Computed values

Calculations on NaBH8O7 (P-1, #2) (+2% biaxial strain in the (001) plane) with PBE+D3(BJ) yield an effective mass of electrons of 2.44 m_e.
With r²SCAN, we obtain for SnMoTeO8 (P3m1, #156) an effective mass of electrons of 0.51 m_e.
Calculations on V3B4 (Immm, #71) (+1.6% biaxial strain in the (001) plane) with r²SCAN yield an average DOS within approximately ±0.2 eV of the Fermi level of 0.399 states/eV per atom, a strain energy of 8.782 meV per atom and a mean biaxial stress (tension positive) of 10.34 GPa.
Measurements on Ag (Fm-3m) find a bulk modulus of 103.6 GPa (single crystal, from (C11+2C12)/3, ultrasonic). With optB88-vdW, we obtain for Ag (Fm-3m) an incompressibility of 98 GPa.
Calculations on In2AsSb (P-4m2, #115) with PBEsol yield a unit-cell parameter a of 4.465 Å, a cell parameter along the c axis of 6.299 Å, a density ρ of 5.636 g/cc, an avg. NN distance rNN of 2.703 Å, a smallest first-neighbour distance of antimony of 2.794 Å and a maximum first-shell bond length around antimony of 2.794 Å.
Calculations on MnAuNiIn (P-43m, #215) with PBEsol yield a density ρ of 11.44 g/cc, an avg. NN distance rNN of 2.610 Å and a unit-cell parameter a of 6.274 Å.
With GLLB-SC, we obtain for LiZnBiS4 (I-4, #82) (at 0.5 GPa) a calculated minimum direct energy gap of 1.552 eV.
Calculations on Na5AgTe3 (P-62m, #189) with PBEsol yield a calculated minimum direct energy gap of 0.674 eV.
With PET-OMat-S (machine-learned potential), we obtain for Ru3PtNiSi5 (P4mm, #99) a volume per atom of 12.8 Å³ per atom.
With PBE, we obtain for CrZrCN (R3m, #160) (-1.5% biaxial strain in the (0001) plane) (remark: not the ground state) an average DOS within approximately ±0.2 eV of the Fermi level of 0.582 states/eV per atom, a Fermi-surface average of vF of 2.993 10⁵ m/s, a spin polarisation near the Fermi level of 52.36 % and a largest atomic spin magnetic moment of 2.045 μB.
Calculations on CSiO4 (F-43m, #216) with PBE0 yield a calculated minimum direct energy gap of 9.018 eV.
Calculations on lanthanum arsenate (I41/amd, #141) (at 8 GPa) with LDA (remark: without LO-TO splitting) yield a highest optical phonon frequency at Γ of 900 1/cm.
With PBE, we obtain for MgCdSSe (P3m1, #156) an εs of 8.7.
With PET-OMat-S+D3(BJ) (machine-learned potential), we obtain for LuYAl2O6 (Fm-3m, #225) a volume per atom of 9.9 Å³ per atom.
As measured, unstrained WC (P-6m2) has a volume of 10.38 Å³/atom (300 K, diffraction). Calculations on WC (P63mc) (-1% biaxial strain in the (0001) plane) with r²SCAN yield a volume per atom of 12.6 Å³ per atom.
With SevenNet-0 (machine-learned potential), we obtain for Ag3Bi2SbS6 (P-3m1, #164) (at 1.5 GPa) a volume per atom of 21.8 Å³ per atom.
With PBE, we obtain for InScNP (P3m1, #156) (+1.5% biaxial strain in the (0001) plane) a strain energy of 4.389 meV per atom and a mean biaxial stress (tension positive) of 2.396 GPa.
With PBEsol, we obtain for a 2D sheet of BiSbTe3 a heat of formation of -0.13 eV atom⁻¹.
With LDA, we obtain for AlBN2 (Cm, #8) a calculated minimum direct energy gap of 2.953 eV.
With PET-OMat-S (machine-learned potential), we obtain for Ti4RhAl7 (Pmmm, #47) an arithmetic mean of the Voigt and Reuss shear moduli of 64.06 GPa, a Hill Young's modulus EH of 162.1 GPa, a Poisson's ratio (Hill) of 0.266, a longitudinal sound velocity vl (polycrystalline) of 6.857 km s⁻¹, a transverse acoustic velocity vT in polycrystalline form of 3.874 km s⁻¹ and a θD from the mean sound velocity of 512.7 K.
With optB88-vdW, we obtain for ZrNbCN (P4/mmm, #123) an average DOS within approximately ±0.2 eV of the Fermi level of 0.384 states/eV per atom and a Fermi-surface average of vF of 7.392 10⁵ m/s.
Experimentally, S (S8 molecular solid, Fddd) has a density of 2.07 g/cm³ (298 K). Calculations on S (P3121) with PBE yield a density ρ of 1.564 g/cc, an avg. NN distance rNN of 2.071 Å, a cell parameter along the c axis of 4.406 Å and an average nearest-neighbor distance at the 2-coordinate S site of 2.071 Å.
Calculations on Zn6S2Se3Te (P3m1, #156) with MACE-MPA-0 (machine-learned potential) yield an incompressibility of 56 GPa.
Calculations on InAlAsSb (R3m, #160) (-1.2% biaxial strain in the (0001) plane) with r²SCAN+D3(BJ) yield a calculated band gap of 0.35 eV.